PET-MAD-S 1.6 (machine-learned potential) run on Mg₂MoN₂I (P6̄m2) (remark: doubtful: it relaxed to a cell whose proportions differ from the given one's by over 8%) finished: heat of formation = -0.4 eV/atom
SevenNet-l3i5 (machine-learned potential) run on K₂Zn₆O₇ (P4₂/mnm), biaxial ε_∥ = -1.5%, (100) plane finished: atomic volume = 14 A^3/atom [measured: unstrained K2Zn6O7 (P42nm): volume 13.20 Å³/atom (diffraction)]
LDA run on TiVO4 (I-4m2), started as Imm2 finished: N(E) within ~0.4 eV of E_F = 0.469 states/eV per atom, near-E_F spin polarization = 65.49 %, maximum local spin moment = 0.752 Bohr magnetons, total energy with respect to the P21/c structure = 21.58 meV/atom
GLLB-SC run on TeMoO₆ (P4/mbm), 10 GPa (remark: doubtful) finished: hole effective mass (harmonic mean over directions) = 2.077 m₀
WC run on CsKHfF₆ (P3m1) finished: elastic stiffness coefficient c33 = 37.76 GPa, elastic stiffness coefficient c44 = 9.24 GPa
PBE run on GaPO₄ (I4̄) finished: crystallographic density D_x = 2.943 g cm⁻³, avg. NN distance r_NN = 1.600 Å, lattice parameter along the a axis = 4.982 Å, cell length c = 7.487 Å, shortest distance between gallium and a neighbouring atom = 1.847 Å [measured: GaPO4 (α-quartz homeotype, P3121): density 3.57 g/cm³ (single crystal, 298 K)]
PBE run on kyanite (Al₂SiO₅) finished: atomic volume = 10 A^3/atom [measured: volume 9.19 Å³/atom (diffraction)]
SevenNet-l3i5 (machine-learned potential) run on ordered InP₀.₂₅Sb₀.₇₅ (P4̄m2), with the lattice vectors of In₄AsSb₃ (remark: without LO-TO splitting) finished: highest phonon wavenumber at q = 0 (without LO–TO splitting) = 291 1/cm
LDA run on α-SnO (P4/nmm) finished: atomic volume = 17 A^3/atom [measured: volume 17.46 Å³/atom (diffraction)]
PBE run on PtBi2 (P31m), +2.4% biaxial strain in the (0001) plane, other dimensions held finished: avg. NN distance r_NN = 2.822 Å, shortest Bi–X distance (X in the first shell) = 2.771 Å, first-shell Bi bond distance (max.) = 2.881 Å
PBE+D3(BJ) run on VMoSSeTe₂ (P3m1), 1 GPa finished: magnetization M = 0.1 μB per atom
LDA run on CuGeSSe (Pm) finished: atomic volume = 18 A^3/atom
r2SCAN run on ThRu₃Si₂ (P6/mmm), biaxial ε_∥ = +2%, (112̄0) plane finished: N(E) within ~0.2 eV of E_F = 0.642 states/eV per atom, avg. in-plane stress (+ = tension) = 6.905 GPa
PBE run on ordered In₀.₅Ga₀.₅N (P4̄m2), biaxial ε_∥ = -1%, (001) plane finished: wavenumber of the lowest-lying optical phonon at the Brillouin zone centre (negative if imaginary) = 142.1 1/cm
PET-OMAD-S (machine-learned potential) run on Ti₃PtSi₄ (Pm), biaxial ε_∥ = +2%, (001) plane finished: atomic volume = 15 A^3/atom
HSE06@PBE run on ordered Zr₀.₅Hf₀.₅O₂ (P4̄m2), 9 GPa finished: calculated energy gap = 6.3 eV
SevenNet-l3i5+D3(BJ) (machine-learned potential) run on Hf₃SnO₈ (I4̄2m) finished: atomic volume = 11 A^3/atom
PBE+D3(BJ) run on ordered Mg₀.₅Zn₀.₅Cl₂ (C2/m), biaxial ε_∥ = -0.8%, (100) plane finished: electron band mass = 0.47 m₀
PET-MAD-S 1.6 (machine-learned potential) run on Hg4Te3Se (P-43m) finished: heat of formation = -0.2 eV/atom
PBEsol run on ordered Ge₁.₅Si₁.₅N₄ (Pm) finished: shortest N–X distance (X in the first shell) = 1.725 Å, first-shell N bond distance (max.) = 1.856 Å
GFN1-xTB (tight binding) run on ordered Zr₀.₂₅Ti₀.₇₅O₂ (P2/m), biaxial ε_∥ = -1%, (010) plane finished: calculated energy gap = 1.6 eV
rSCAN run on LaYAl2O6 (Fm-3m) finished: calculated energy gap = 3.6 eV
LDA run on TaMo₄ (Fmmm) finished: calculated energy gap = 0.0 eV
PBEsol run on GeBi₂SeTe₃, nanosheet finished: calculated energy gap = 0.7 eV
PET-MAD-S 1.6 (machine-learned potential) run on MgTa₂O₆ (P4₂/mnm), +1.2% [001] uniaxial strain finished: strain energy = 1.506 meV/atom, uniaxial stress σ (positive in tension) = 3.615 GPa
HSE06@PBE run on WSSe (R3m) finished: calculated energy gap = 1.3 eV [measured: WSSe (R3m): optical gap 1.84 eV (film, 1 layer, photoluminescence band centre)]
PBEsol run on Cu₃In₂GaSe₆ (P4̄m2), biaxial ε_∥ = -0.5%, (001) plane finished: out-of-plane strain normal to (001) = 0.642 %
r²SCAN+rVV10 run on EuAl₄ (I4/mmm) finished: magnetization M = 1.4 μB per atom [measured: saturation moment per atom 1.4 μB (tetragonal BaAl4-type, single crystal, 1.8 K, magnetisation isotherms up to 7 T)]
r²SCAN+D4 run on NaGaSSe, nanosheet (remark: doubtful) finished: work function φ = 6.0 eV
GW (G0W0@PBE) run on CaTiO₃ (P4mm) finished: calculated energy gap = 4.3 eV [measured: CaTiO3 (Pnma): band gap 3.5 eV (powder)]
LDA run on ScBN2 (P-6m2) finished: N(E) within ~0.2 eV of E_F = 0.432 states/eV per atom, average Fermi velocity = 1.765 10⁵ m/s
AM05 run on TaTi₃Si₃Ge (Pmm2), biaxial ε_∥ = +2.4%, (001) plane finished: N(E) within ~0.2 eV of E_F = 0.615 states/eV per atom